formula; symmetry; case; method; remark; result; observed
C2H8ZnN2O4Te2; No. 14; at a pressure of 8 GPa; rVV10; doubtful: the cell isn't fully relaxed; atomic volume 10.7 Å³/atom; -
NiSn4; No. 152; same cell size and shape as IrSn4; DFT-r2SCAN; -; "mean density of states in a window of roughly ±0.4 eV centred on EF 0.425 states/eV per atom; shear modulus (VRH average) 26.04 GPa; E_VRH 68.31 GPa; second-order elastic constant C11 94.06 GPa; second-order elastic constant C12 46.81 GPa; second-order elastic constant C13 39.28 GPa"; -
Sc4CoCu2Ga; No. 166; -; DFT-r2SCAN; -; mean density of states in a window of roughly ±0.2 eV centred on EF 0.589 states/eV per atom; -
Sc2Ir3Pb2; No. 160; -; MACE-MPA-0 (machine-learned potential); -; lowest zone-centre optic mode frequency (negative when imaginary) 59.16 cm^-1; -
La2Sc2HfZrPt4; No. 21; +2.25% shear, axes [100] and [001]; PET-MAD-S 1.6 (machine-learned potential); -; "elastic strain energy 1.326 meV/atom; shearing stress (τ) 0.780 GPa"; -
Mn5Fe2Co3; No. 123; -; DFT (LDA); -; "DOS spin polarization near EF 76.57 %; largest atomic spin magnetic moment 2.841 μ_B"; -
BaPd3Ge; I4mm; -; DFT-r2SCAN; -; mean density of states in a window of roughly ±0.2 eV centred on EF 0.303 states/eV per atom; -
MgZn2Hg2Te5; No. 8; -; PET-OMat-S (machine-learned potential); -; lowest zone-centre optic mode frequency (negative when imaginary) 23.76 cm^-1; -
Co3RuAg6Cu6; No. 6; -0.5% uniaxial deformation along [100]; DFT-r2SCAN; doubtful; atomic volume 13.8 Å³/atom; -
Ca8Mg5Zn; No. 65; at a pressure of 1 GPa; DFT-r2SCAN; -; atomic volume 31.1 Å³/atom; -
Mg4Hg4S7Se; No. 156; -; DFT-r2SCAN; -; atomic volume 24.8 Å³/atom; -
V4WC4O; No. 166; -; HSEsol; -; mean density of states in a window of roughly ±0.2 eV centred on EF 0.432 states/eV per atom; -
SrVSbO6; P-1; P-1 order with 67% unlike pairs; PET-OMat-S (machine-learned potential); -; bulk modulus 88 GPa; -
In2AsP; Pmn21; -; DFT-r2SCAN; -; atomic volume 27.1 Å³/atom; -
IrCo2AgAl4; No. 166; same cell size and shape as IrCo2NiAl4; DFT-HSE06; -; calculated band-gap energy 0.00 eV; -
Na6H4ClF; C2/m; -; DFT-PBEsol; -; bulk modulus 25 GPa; -
AgGe2As3; No. 44; -; DFT (LDA); doubtful: it includes the strain energy of another functional's geometry; ΔEf 0.07 eV per atom; -
Ba5Pt2Sn; No. 140; -; SevenNet-l3i5 (machine-learned potential); -; "shear modulus (VRH average) 10.84 GPa; E_VRH 28.87 GPa; second-order elastic constant C11 38.67 GPa; second-order elastic constant C12 24.68 GPa; second-order elastic constant C13 22.49 GPa; second-order elastic constant C33 40.48 GPa"; -
Sr2FeCuO4; No. 12; at a pressure of 3 GPa; r2SCAN+rVV10; doubtful: the k-points may have missed a band edge, or a crossing of bands; calculated band-gap energy 1.03 eV; -
AgNiIn2; P3m1; at 12 GPa; DFT-r2SCAN; -; atomic volume 17.0 Å³/atom; -
TiSiC2; Pmc21; -; DFT-HSE06; doubtful: it includes the strain energy of another functional's geometry; ΔEf -0.22 eV per atom; -
CrP; No. 109; -; DFT-r2SCAN; -; atomic volume 12.1 Å³/atom; CrP (Pnma): volume 12.47 Å³/atom (diffraction)
GaAlSe3; No. 36; +2% uniaxial deformation along [001]; rev-vdW-DF2; -; calculated minimum direct band gap 0.734 eV; -
Ag4Ge2S4TeSe; No. 8; +2% biaxial strain parallel to (001); DFT-PBEsol; -; "elastic strain energy 4.570 meV/atom; ⟨σ∥⟩ (tension positive) 1.653 GPa"; -